{"formula": "orthorhombic SrAgGa3", "sg": "No. 42", "xc": "DFT-PBEsol", "density of states within about 0.4 eV of the Fermi energy [states/eV per atom]": 0.360, "maximum zone-centre vibrational frequency of the computational cell [cm⁻¹]": 207.2}
{"formula": "hexagonal Zn4InGaO7", "sg": "No. 194", "case": "-1.2% biaxial strain in the (0001) plane", "xc": "MACE-MPA-0 (machine-learned potential)", "strain-induced change in total energy [meV/atom]": 2.693, "average in-plane stress (tensile positive) [GPa]": -2.985}
{"formula": "rhombohedral NaZnSeH", "sg": "No. 166", "case": "-1.5% biaxial strain in the (11-20) plane", "xc": "rev-vdW-DF2", "strain-induced change in total energy [meV/atom]": 1.673, "average in-plane stress (tensile positive) [GPa]": -0.967}
{"formula": "NaLi2GaI4", "sg": "I4/mmm", "xc": "DFT-PBEsol", "one-third of the trace of the high-frequency dielectric tensor": 5.626, "orientationally averaged refractive index in the long-wavelength limit": 2.372, "linear birefringence (e-ray index minus o-ray index)": -0.258}
{"formula": "tetragonal Na3AsSe4", "sg": "No. 121", "case": "on the lattice of Na3SbSe4", "xc": "DFT-r2SCAN", "calculated minimum vertical band gap [eV]": 1.862}
{"formula": "wurtzite SiGe", "sg": "P63mc", "case": "+3.6% shear strain between [11-20] and [0001]", "xc": "DFT-HSE06", "lowest optical phonon frequency at Γ (imaginary shown as negative) [cm⁻¹]": 76.82}
{"formula": "Mg2GeO4", "sg": "Fd-3m", "case": "-1% biaxial strain in the (001) plane", "observed": "unstrained Mg2GeO4 (Fd-3m): volume = 10.01 Å³/atom (diffraction)", "xc": "DFT-r2SCAN", "atomic volume [Å^3/atom]": 9.9}
{"formula": "orthorhombic WV2C3", "sg": "No. 38", "xc": "PET-OMat-S (machine-learned potential)", "arithmetic mean of the Voigt and Reuss shear moduli [GPa]": 177.0, "Hill-averaged Young's modulus [GPa]": 450.8, "ν (Hill average)": 0.274, "longitudinal wave speed c_L in a polycrystal [km/s]": 7.854, "transverse elastic wave velocity in the polycrystal [km/s]": 4.385, "Θ_D (elastic) [K]": 682.1}
{"formula": "monoclinic Al2Si2O7", "sg": "No. 12", "xc": "DFT-HSE06", "calculated bandgap [eV]": 7.35}
{"formula": "cubic Ba2CuSeO6", "sg": "No. 225", "xc": "PET-OMat-S (machine-learned potential)", "remark": "doubtful: the cell is unstable against strain in DFT", "elastic modulus C11 [GPa]": 18.87, "elastic modulus C12 [GPa]": 145.5, "elastic modulus C44 [GPa]": 76.23}
{"formula": "trigonal TaV3Zn2C2", "sg": "No. 156", "xc": "r2SCAN+SOC", "density of states within about 0.2 eV of the Fermi energy [states/eV per atom]": 0.464}
{"formula": "tetragonal HfSnS4", "sg": "No. 82", "xc": "DFT-PBEsol", "bulk modulus K [GPa]": 11}